{"compound": "MgCdO2", "space_group": "I-42d", "method": "HSE", "calculated least direct gap [eV]": 2.65}
{"compound": "In3AlN4", "space_group": "Cm", "system": "Fe in an interstitial position", "method": "r²SCAN", "volume that one added Fe atom takes up [Å³]": 20.2, "change of the cell's net moment with one Fe atom added [μB]": 3.04}
{"compound": "rock-salt MgS", "method": "QSGW with the vertex", "band gap by QSGW with the vertex [eV]": 4.96, "least direct gap by QSGW with the vertex [eV]": 5.78}
{"compound": "chalcopyrite CdGeP2", "space_group": "I-42d", "system": "no spin", "method": "r2SCANh", "calculated least direct gap [eV]": 1.79, "density [g/cm³]": 4.60, "observed": "CdGeP2 (I-42d): band gap = 1.72 eV; CdGeP2 (chalcopyrite, I-42d): density = 4.48 g/cm³"}
{"compound": "CuHg2Te3(1 0 0)", "space_group": "Imm2", "method": "r2SCAN+rVV10", "work function [eV]": 5.31}
{"compound": "CaTi4N6", "space_group": "C2/m", "method": "r²SCAN", "density [g/cm³]": 4.33, "energy above competing phases [meV/atom]": 159, "cohesive energy [eV/atom]": 6.03}
{"compound": "Ba2Ti3Nb4O18", "space_group": "P21/c", "method": "HSE", "formation energy [eV per atom]": -3.04}
{"compound": "RaTaSe3", "space_group": "P63/mmc", "method": "r2SCAN+rVV10", "calculated band gap [eV]": 0.00}